DFT results

tetragonal Ni3Co4Mn (#115), -1% uniaxial strain along [001] by DFT (PBEsol) -> net magnetization 1.43 μ_B/atom
trigonal CoCdLiF6 (#163), spins ferromagnetic by DFT (PBEsol) -> net magnetization 0.44 μ_B/atom
tetragonal Ni3Pt2Co4Fe5 (#99), +1.5% uniaxial strain along [001] by DFT (PBE) -> net magnetization 1.69 μ_B/atom
MoV2WO10, ultrathin sheet by rev-vdW-DF2 -> net magnetization 0.14 μ_B/atom
cubic Ni16V6As7 (#225) by DFT (PBE) -> net magnetization 0.36 μ_B/atom
cubic Co4NiMgO8 (#216) by SCAN -> net magnetization 0.14 μ_B/atom
orthorhombic CoAgRuTa (#47) by DFT (PBEsol) -> net magnetization 0.19 μ_B/atom
CoCu (P-6m2) by WC (remark: doubtful) -> net magnetization 0.81 μ_B/atom
tetragonal rutile vanadium dioxide, spins alternating (001) planes by DFT-LDA -> net magnetization 0.00 μ_B/atom
rhombohedral cobalt(II) iodide (#166), at 3 GPa by rev-vdW-DF2 -> net magnetization 0.33 μ_B/atom
tetragonal FeBiO2S (#99), +4.5% uniaxial strain along [110] by r2SCAN+rVV10 -> net magnetization 0.00 μ_B/atom
bcc iron (#229) by rSCAN -> net magnetization 2.66 μ_B/atom; vs experiment: saturation moment per atom = 2.2 μB (bulk)
hexagonal ReVSe4 (#187) by revPBE -> net magnetization 0.06 μ_B/atom
L10 NiFe (P4/mmm) by DFT (PBE) -> net magnetization 1.68 μ_B/atom; vs experiment: Fe0.5Ni0.5 (alloy, Fm-3m): saturation moment per atom = 1.65 μB (magnetisation)
chromium tribromide, ultrathin sheet by HSE06 hybrid DFT -> net magnetization 0.75 μ_B/atom
rhombohedral TiFe2BaO6 (#146), +2% uniaxial strain along [0001] by DFT (PBE) -> net magnetization 0.00 μ_B/atom
cubic double perovskite strontium nickel molybdate by r2SCAN meta-GGA -> net magnetization 0.20 μ_B/atom
hexagonal VBiS4 (#187), spins ferromagnetic by DFT (PBE) -> net magnetization 0.12 μ_B/atom
gamma-iron orthosilicate (#227), +3% biaxial strain in the (001) plane by DFT (PBE) -> net magnetization 1.14 μ_B/atom
orthorhombic GaV9Ge2 (#47) by DFT (PBE) -> net magnetization 0.15 μ_B/atom
hexagonal MoVSe4 (#187) by rev-vdW-DF2 -> net magnetization 0.14 μ_B/atom
hexagonal MoTiS2Te2 (#187), +1.5% biaxial strain in the (0001) plane by PBE+D3(BJ) -> net magnetization 0.04 μ_B/atom
rhombohedral Fe2BiTiO6 (#146), at 6 GPa by r2SCAN meta-GGA (remark: not the ground state) -> net magnetization 0.90 μ_B/atom
ScRuNi2O6 (R3), on the lattice of ScRuFe2O6 by DFT (PBE) -> net magnetization 0.12 μ_B/atom